Computed values

| compound | space group | system | theory | mean atomic volume [Å³ per atom] | lab value |
|---|---|---|---|---|---|
| FRbSe<sub>2</sub>Sn | P2<sub>1</sub>/m | - | DFT (r2SCAN) | 26.7 | - |
| Ga<sub>2</sub>N<sub>3</sub>ScZr<sub>6</sub> | C2/m | - | r²SCAN+D3(BJ)-ATM | 16.6 | - |
| AgAu<sub>4</sub>Cu<sub>3</sub>Sc<sub>4</sub> | I4mm | - | DFT (r2SCAN) | 17.1 | - |
| AlAsIn<sub>4</sub>P<sub>4</sub> | Imm2 | -1.5% biaxial strain in the (010) plane | r²SCAN+D3(BJ) | 24.3 | - |
| CsCl-type IrGa | Pm-3m | - | DFT (LDA) | 13.5 | volume 13.55 Å³/atom (diffraction) |
| HgTe<sub>2</sub>Zn | R3m | - | hybrid DFT (HSE06) | 32.1 | - |
| chalcopyrite As<sub>2</sub>SiZn | - | - | PET-MAD-S 1.6 (machine-learned potential) | 21.5 | - |
| Cd<sub>2</sub>CuInSe<sub>4</sub> | Cm | - | BEEF-vdW | 28.4 | - |
| HfTa2N | P4/nmm | at 4 GPa | DFT (r2SCAN) | 14.8 | - |
| CdLa<sub>3</sub>O | Pm-3m | +2% uniaxial strain along [110] | r²SCAN+D3(BJ) | 26.1 | - |
| MnIrCoGe | F-43m | at 9 GPa | DFT (LDA) | 12.1 | - |
| Sn4PbGeSi2 | Cm | - | HSEsol | 29.0 | - |